{"formula": "TaNb4C5", "sg": "Immm", "case": "(105) surface", "xc": "DFT-r2SCAN", "electron work function [eV]": 3.61}
{"formula": "(210) BHfRh₃ surface", "sg": "Pm3̄m", "xc": "DFT-PBEsol", "surface energy σ [J/m2]": 2.58}
{"formula": "(011) Rh₂Y₂Zn surface", "sg": "Immm", "xc": "DFT-r2SCAN", "electron work function [eV]": 3.36}
{"formula": "PbSb2Te4", "sg": "R-3m", "case": "start: HSE06", "xc": "GW (G0W0 from HSE06)", "theoretical energy gap [eV]": 0.48}
{"formula": "monoclinic O₂Zr", "sg": "P2₁/c", "case": "zirconium-site chromium", "xc": "r2SCAN, against HSE06's band edges", "donor depth below E_c [eV]": 3.88, "acceptor level above the VBM [eV]": 1.91, "ionisation energy of the defect's deepest level with respect to the closer band edge [eV]": 1.91, "defect emission peak energy [eV]": 2.21, "defect capture barrier E_b (classical) [eV]": 1.13}
{"formula": "(202̄3) hcp Sc surface", "xc": "r2SCAN+rVV10", "electron work function [eV]": 3.18, "expt.": "Sc (P63/mmc): work function 3.5 eV"}
{"formula": "Ga₄O₉Sr₃", "sg": "P1̄", "xc": "DFT-r2SCAN", "bulk modulus K [GPa]": 82}
{"formula": "Al₂MnNi", "sg": "P4/mmm", "xc": "DFT-r2SCAN", "elongation of the Wulff shape": 1, "ECS flatness": 1, "weighted surface energy of the Wulff shape [J/m2]": 1.70, "E_f of a 5 nm nanoparticle [eV/atom]": -0.314, "equilibrium morphology sphericity": 0.92}
{"formula": "Pd6B", "sg": "C2/c", "xc": "DFT-PBEsol", "ρ_calc [g/cm^3]": 11.27, "energy above the lowest-energy combination of other phases [meV/atom]": -4, "Fermi-level density of states [per eV per atom]": 0.74}
{"formula": "NaSb", "sg": "P2₁/c", "xc": "r2SCAN+rVV10", "bulk modulus K [GPa]": 24}
{"formula": "In₂Sc₃Te₆", "sg": "C2/m", "xc": "r2SCAN+rVV10", "ρ_calc [g/cm^3]": 5.54, "energy above the lowest-energy combination of other phases [meV/atom]": 42, "E_coh per atom [eV/atom]": 4.06, "Fermi-level density of states [per eV per atom]": 0.29}
{"formula": "TiV₃", "sg": "Fm3̄m", "xc": "DFT-r2SCAN", "G-modulus [GPa]": 52, "Young's modulus [GPa]": 133}
{"formula": "Pb4(CO3)Cl6·H2O", "sg": "P21/m", "case": "(001) surface", "xc": "HSE06, with the vacuum from r2SCAN+rVV10", "E_vac − E_CBM (HSE06, most stable face) [eV]": 3.00}
{"formula": "AlCuHg₂Se₄", "sg": "I4̄", "xc": "DFT-HSE06", "theoretical direct band gap [eV]": 0.84, "theoretical SOC-corrected band gap [eV]": 0.75}
{"formula": "LiRu₂Sc₃", "sg": "P3̄m1", "xc": "DFT-r2SCAN", "net magnetization [Bohr magnetons per atom]": 0.00}
{"formula": "(101) Al₄Ru surface", "sg": "P4̄2₁c", "case": "slab: large", "xc": "BEEF-vdW, on RPBE's structures", "adsorption energy ΔE_O calculated with the BEEF-vdW functional [eV]": -1.815}